According to SCAN, Fe2OF3 in Cmcm ((001) biaxial strain, ε = +1%) (remark: not the ground state) has a maximum atom-resolved spin moment of 4.031 μB.
According to PBE+U, Li2Gd3Au7Sn2 in Pnnm has a maximum atom-resolved spin moment of 6.940 μB.
At the PBE level, MnS in I-4m2 ((001) biaxial strain, ε = +1%) shows a maximum atom-resolved spin moment of 3.882 μB, an energy difference ΔE with respect to the unstrained lattice of 0.814 meV atom⁻¹ and an average of the two in-plane principal stresses (tension taken as positive) of 0.628 GPa. Measurements on unstrained MnS (α, Fm-3m) find an ordered moment of 5 μB (for Mn, 4.2 K).
At the LAK level, MnTiO4 in Cmmm shows a maximum atom-resolved spin moment of 2.779 μB.
According to r²SCAN, Mn3GeO5 in P-42_1m has a maximum atom-resolved spin moment of 4.530 μB.
At the PBE level, TiRuFe2O6 in R3 shows a maximum atom-resolved spin moment of 3.617 μB.
At the vdW-DF-C09 level, Fe5Co4Pd in P4/mmm (+2% biaxial strain in (001), no Poisson relaxation) shows a maximum atom-resolved spin moment of 2.972 μB.
According to r²SCAN, Cr2O3 in R-3c ((0001) biaxial strain, ε = -3%) has a maximum atom-resolved spin moment of 2.700 μB. Measurements on unstrained Cr2O3 (corundum, R-3c) find an ordered moment of 2.76 μB (for Cr).
According to LDA, Ni4TiSiO8 in F-43m has a maximum atom-resolved spin moment of 1.498 μB.
According to r²SCAN, LiFeSbO4 in Imma has a maximum atom-resolved spin moment of 3.730 μB.
At the PBE+U level, Co2GeWO7 in Cm (on the lattice of Co2SnWO7) shows a maximum atom-resolved spin moment of 2.634 μB.
According to r²SCAN, Na3AgCr2O6 in P6_322 has a maximum atom-resolved spin moment of 2.840 μB.
At the r²SCAN level, BaFe2B2O6 in I4/mcm shows a maximum atom-resolved spin moment of 3.660 μB.
According to r²SCAN, Rb2CuNi3F12 in R-3m has a maximum atom-resolved spin moment of 1.450 μB.
At the LDA level, Mn2NiO3 in P-3m1 shows a maximum atom-resolved spin moment of 4.244 μB.
According to PBE+U, Bi2FeAlO6 in C2/m (remark: doubtful) has a maximum atom-resolved spin moment of 4.223 μB.
According to PBEsol, a sheet of CrCl3 (on the lattice of CrBr3) has a maximum atom-resolved spin moment of 2.697 μB.
At the PBE level, YVO3 in P6_3/mmc shows a maximum atom-resolved spin moment of 1.403 μB. Experimentally, YVO3 (low-temperature perovskite phase (below 75 K), Pnma) has an ordered moment of 1.72 μB (single crystal, for V, neutron diffraction magnetic refinement).
According to PBEsol, scheelite-type KRuO4 (+4.5% biaxial strain in (110), no Poisson relaxation) has a maximum atom-resolved spin moment of 0.357 μB and an average of the two in-plane principal stresses (tension taken as positive) of 1.739 GPa. In the lab, unstrained KRuO4 (I41/a) shows an ordered moment of 0.57 μB (for Ru, 3.5 K, neutron powder diffraction).
According to HSE06, CoVAsO6 in Cc has a maximum atom-resolved spin moment of 2.561 μB.
According to WC, NbV3O8 in C2/m has a maximum atom-resolved spin moment of 1.150 μB.
According to rVV10, VOCl in Pmmn ((001) biaxial strain, ε = +2.25%) has a maximum atom-resolved spin moment of 1.506 μB, an energy difference ΔE with respect to the unstrained lattice of 8.026 meV atom⁻¹ and an average of the two in-plane principal stresses (tension taken as positive) of 3.311 GPa. In the lab, unstrained VOCl (orthorhombic, Pmmn) shows an ordered moment of 1.48 μB (for V, 4 K).
According to r²SCAN, Pb2TiVS6 in Pmm2 has a maximum atom-resolved spin moment of 1.112 μB.
According to PBE, La3FeO6 in P3m1 has a maximum atom-resolved spin moment of 3.858 μB.
According to PBEsol, LiMnPO4 in R-3 (remark: not the ground state) has a maximum atom-resolved spin moment of 4.466 μB and a relative energy E_rel (reference: Pnma structure) of 75.06 meV atom⁻¹. When LiMnPO4 (olivine, Pnma) is measured, the ordered moment is 5.2 μB (for Mn, neutron diffraction).
According to PBEsol, CdMnTe2 in Pmmm (applied [010]–[100] shear of +1.2%) has a maximum atom-resolved spin moment of 3.993 μB, an energy difference ΔE with respect to the unstrained lattice of 0.458 meV atom⁻¹ and a τ_shear of 0.505 GPa.
At the vdW-DF-C09 level, MnNiP2S6 in C2 ((001) biaxial strain, ε = +2.4%) shows a maximum atom-resolved spin moment of 4.284 μB.
At the PBEsol level, MnZn4S5 in P3m1 ((11-20) biaxial strain, ε = -2.4%) shows a maximum atom-resolved spin moment of 4.434 μB.
According to r²SCAN, Ba4ZrMn3O12 in R-3m has a maximum atom-resolved spin moment of 2.810 μB.
At the HSE03 level, TiV2NbO8 in C2/m shows a maximum atom-resolved spin moment of 1.214 μB.
According to r²SCAN, In3Mn2CoO9 in Cmc2_1 has a maximum atom-resolved spin moment of 3.650 μB.
According to PBE+U, MgGd2Pd2 in P4/mbm has a maximum atom-resolved spin moment of 6.970 μB.